First-principles data

Q: What does rSCAN give for Ag (Im-3m)?
A: The volume is 17.4 Å³ per atom.
In the lab, Ag (Fm-3m) shows a volume of 17.06 Å³/atom (diffraction).

Q: What does PET-MAD-S 1.6 (machine-learned potential) give for VWB4 (Pmma) (2 + 2 superlattice)?
A: The B0 is 252 GPa.

Task: estimate the LDA result for SnSiO4 (I-4m2).
Answer: hole effective mass mh* harmonically averaged over directions 2.757 m_e

Task: estimate the PET-MAD-S 1.6 (machine-learned potential) result for the La-Pd-Al compound LaPdAl2 (Cmcm).
Answer: B0 78 GPa